## rhombohedral Al2O6SrZr in R32, at 12 GPa
WC results
remark: doubtful
hole mass (harmonic mean over directions): 1.095 m_e

## L10 FeNi
BLYP results
lowest optical phonon at the zone centre (negative if imaginary): 179.5 cm⁻¹

## GaPO4 in I-4, +1.2% uniaxial strain along [110]
DFT-LDA results
volume: 13.4 Å³/atom
experiment: unstrained GaPO4 (P3121): volume 12.74 Å³/atom (293 K, diffraction)

## HfSn3S7Se in Pm
SevenNet-0+D3(BJ) (machine-learned potential) results
shear modulus (Hill average): 17.22 GPa
Young's modulus (Hill average): 43.85 GPa
Poisson's ratio (Hill average): 0.273

## rhombohedral AgNO3 in R3m, on the lattice of KNO3
GGA-PBE results
mean electron effective mass: 0.66 m_e

## monoclinic Co2FeNi in C2/m
PET-OMat-S (machine-learned potential) results
shear modulus (Hill average): 73.32 GPa
Young's modulus (Hill average): 193.1 GPa
Poisson's ratio (Hill average): 0.317
longitudinal speed of sound in a polycrystal: 5.597 km/s
transverse speed of sound in a polycrystal: 2.900 km/s
elastic Debye temperature: 433.7 K

## LiAg2 in P-3m1
r²SCAN results
lowest optical phonon at the zone centre (negative if imaginary): 49.73 cm⁻¹

## Li2SiO3 in Cmc21
GGA-PBEsol results
calculated smallest direct gap: 5.464 eV

## rhombohedral BaCo2HfO6 in R-3c
PBE+U results
net magnetic moment: 0.00 μB/atom

## rock-salt OZn, +0.8% biaxial strain in the (001) plane
rigid-ion Morse (force field) results
energy relative to the unstrained cell: 1.232 meV/atom
mean in-plane stress, positive in tension: 2.664 GPa

## orthorhombic AsCa3Sb in Pmm2
LAK results
bulk modulus: 31 GPa

## rhombohedral LiNbS3 in R3c, at 16 GPa
GGA-PBEsol results
volume: 15.5 Å³/atom